Calculated properties

- Kr (Fm-3m), at 2 gigapascals: HISS calculated direct band gap 9.486 eV, median energy of optical excitations 14.61 eV [measured: Kr (solid, Fm-3m) at ambient pressure: band gap = 11.61 eV]
- UGe3 (Pm-3m): GGA-PBEsol density ρ 10.65 g/cc, average nearest-neighbor distance ⟨dNN⟩ 2.929 Å, lattice constant a 4.142 Å, ⟨d⟩ from the Ge site to its 12 NNs 2.929 Å [measured: density = 10.245 g/cm³ (Cu3Au type, X-ray), a = 4.206 Å (Cu3Au type (L1_2), X-ray diffraction)]
- Mn6GaGe (P4/mmm), +2% (100) biaxial strain: TM total magnetic moment per atom 0.41 μB per atom
- NaHSe (P4/nmm): BEEF-vdW (remark: doubtful: it relaxed to a cell whose proportions differ from the given one's by over 8%) single-crystal elastic constant C13 3.30 GPa, single-crystal elastic constant C33 7.77 GPa, single-crystal elastic constant C44 1.81 GPa, median energy of optical excitations 6.964 eV, Poisson's ratio νH in the Hill approximation 0.250, speed of sound (longitudinal, polycrystalline) 2.572 km s⁻¹
- C6H6O7 (P2_12_12_1): HSE06+D3(BJ) calculated direct band gap 6.306 eV
- ordered Mg0.5Cd0.5Se0.5Te0.5 (R3m): HSE lattice constant a 4.430 Å, length of lattice vector c 21.76 Å, density ρ 4.625 g/cc, average nearest-neighbor distance ⟨dNN⟩ 2.686 Å, distance from cadmium to the closest atom in its first coordination shell 2.665 Å, longest Cd bond length in the first coordination shell 2.787 Å
- TaRu (P4/mmm), +0.75% uniaxial strain along [001]: PET-OMat-S (machine-learned potential) mean atomic volume 16.0 Å³ per atom [measured: unstrained TaRu (P4/mmm): volume = 15.96 Å³/atom (diffraction)]
- V3Cr2C2N3 (R3m): GGA-PBEsol mean atomic volume 8.5 Å³ per atom
- ordered NbSe0.5S0.5 (Cm): GGA-PBEsol calculated Eg 0.00 eV
- Mg4Sn3 (Immm), at 1 gigapascals: HISS calculated Eg 0.00 eV
- HfTi3MoS10 (P3m1): MS-B86bl (remark: doubtful: it includes the strain energy of another functional's geometry) ΔEf -1.11 eV per atom
- Ge5SnS5Se (P3m1): MACE-MPA-0 (machine-learned potential) GH 16.50 GPa, polycrystalline Young's modulus (Hill) 43.09 GPa, single-crystal elastic constant C11 80.97 GPa, single-crystal elastic constant C12 28.82 GPa, single-crystal elastic constant C13 30.04 GPa, single-crystal elastic constant C33 32.73 GPa
- Ag2CoGeSe4 (Pmn2_1), FM configuration: LDA (remark: doubtful: this method may have relaxed the cell to another structure than the given one) mean atomic volume 21.6 Å³ per atom
- La3RhAl3Sn2 (P-62m): BLYP (remark: doubtful: it includes the strain energy of another functional's geometry) ΔEf -0.68 eV per atom
- AgCuAl2S4 (I-42m): r²SCAN hole effective mass mh* harmonically averaged over directions 0.712 m₀
- ordered Y3Sc0.5Al0.5N4 (P2/m): HSE photon energy at which the absorption coefficient reaches 10 μm⁻¹ 2.192 eV, reflectivity at 589 nm 26.47 %, index of refraction at 589 nm 3.065, optical extinction coefficient at a wavelength of 589 nm 0.386, index of refraction at 193 nm 2.532, optical extinction coefficient at a wavelength of 193 nm 0.912